Computed values

PBE gives GdInN2 (R-3m) a unit-cell parameter a of 3.483 Å, a lattice parameter c of 16.26 Å, a density ρ of 8.750 g/cm³, an average nearest-neighbour interatomic distance of 2.420 Å, a minimum distance from N to its nearest neighbors of 2.415 Å and a longest N bond length in the first coordination shell of 2.435 Å.

PBE+D3(BJ) predicts that Ga4 S1 Se2 Te1 (R3m, no. 160) ((0001) in-plane biaxial strain of +1.5%) has a unit-cell parameter a of 3.871 Å, a lattice parameter c of 46.97 Å, a density ρ of 4.874 g/cm³, an average nearest-neighbour interatomic distance of 2.478 Å, a minimum distance from Ga to its nearest neighbors of 2.431 Å and a longest Ga bond length in the first coordination shell of 2.622 Å.

r²SCAN predicts that CaTiO2S (P4/mmm) has a unit-cell parameter a of 3.872 Å, a lattice parameter c of 4.922 Å, a density ρ of 3.420 g/cm³ and an average nearest-neighbour interatomic distance of 2.202 Å.

PBE predicts that Al1 B5 P6 (Cm, no. 8) has a unit-cell parameter a of 5.777 Å, a b-axis length of 10.02 Å, a lattice parameter c of 5.768 Å, a density ρ of 2.816 g/cm³, an average nearest-neighbour interatomic distance of 2.001 Å and an angle β between the conventional lattice vectors a and c of 109.5 degrees.

rev-vdW-DF2 predicts that F2 Ge1 (Pnma, no. 62) (+3% uniaxial deformation along [010]) has a unit-cell parameter a of 8.285 Å, a b-axis length of 5.469 Å, a lattice parameter c of 4.289 Å, a density ρ of 3.781 g/cm³, an average nearest-neighbour interatomic distance of 1.903 Å and a minimum distance from F to its nearest neighbors of 1.853 Å. As measured, unstrained F2 Ge1 (orthorhombic, P212121) has a density of 3.64 g/cm³ (298 K).

PBE gives La4 O2 S2 Se3 (Amm2, no. 38) (0.5 GPa) a unit-cell parameter a of 9.745 Å, a b-axis length of 4.197 Å, a lattice parameter c of 13.74 Å, a density ρ of 5.252 g/cm³, an average nearest-neighbour interatomic distance of 2.568 Å and a minimum distance from S to its nearest neighbors of 2.614 Å.

PBE gives Ba1 O6 Pb1 Sn2 (I$\bar{4}$2m, no. 121) a unit-cell parameter a of 5.846 Å, a lattice parameter c of 8.410 Å, a density ρ of 7.835 g/cm³, an average nearest-neighbour interatomic distance of 2.223 Å, a minimum distance from O to its nearest neighbors of 2.094 Å and a longest O bond length in the first coordination shell of 2.102 Å.

LDA gives Mo2 N1 (R$\bar{3}$m, no. 166) a unit-cell parameter a of 2.863 Å, a lattice parameter c of 14.71 Å, a density ρ of 9.820 g/cm³ and an average nearest-neighbour interatomic distance of 2.119 Å. In the lab, Mo2 N1 (phase not stated) shows a density of 9.46 g/cm³.

r²SCAN gives Hf1 N6 Ti2 Zr3 (Amm2, no. 38) ((001) in-plane biaxial strain of +1.5%) a unit-cell parameter a of 4.552 Å, a b-axis length of 4.551 Å, a lattice parameter c of 13.36 Å, a density ρ of 7.583 g/cm³, an average nearest-neighbour interatomic distance of 2.171 Å and a minimum distance from N to its nearest neighbors of 2.118 Å.

r2SCAN+D3(BJ) gives W3MoSe3Te5 (Pm) (+0.8% uniaxial strain along [010]) a unit-cell parameter a of 6.167 Å, a b-axis length of 3.432 Å, a lattice parameter c of 13.78 Å, a density ρ of 8.688 g/cm³, an average nearest-neighbour interatomic distance of 2.631 Å and a minimum distance from Se to its nearest neighbors of 2.513 Å.

PBEsol predicts that beta-K2SO4-type Ba$_{2}$SiO$_{4}$ (4 GPa) has a unit-cell parameter a of 7.421 Å, a b-axis length of 5.670 Å, a lattice parameter c of 10.02 Å, a density ρ of 5.776 g/cm³, an average nearest-neighbour interatomic distance of 1.921 Å and a minimum distance from Ba to its nearest neighbors of 2.624 Å. Measurements on Ba2SiO4 (Pnma) find a = 7.513, b = 5.772, c = 10.225 Å (diffraction, on the paper's own axes). Measurements on Ba2SiO4 (Pnma) at ambient pressure find a density of 5.4 g/cm³.

PBEsol gives Sr2ZrTiO6 (Pmm2) a unit-cell parameter a of 4.008 Å, a b-axis length of 7.945 Å, a lattice parameter c of 4.122 Å, a density ρ of 5.191 g/cm³ and an average nearest-neighbour interatomic distance of 2.073 Å.